Simulation summary

- Ca3Cu2N3 [I4/mmm]: GGA-PBE volume 16 Å³ per atom
- GaOBr [Pca21]: r²SCAN+rVV10 volume 21 Å³ per atom
- K2NbO6V [R3m]: r²SCAN volume 12 Å³ per atom
- SnTaS2 [R-3m]: vdW-DF-cx volume 20 Å³ per atom [experiment: SnTaS2 (P63/mmc): volume 20.49 Å³/atom (diffraction)]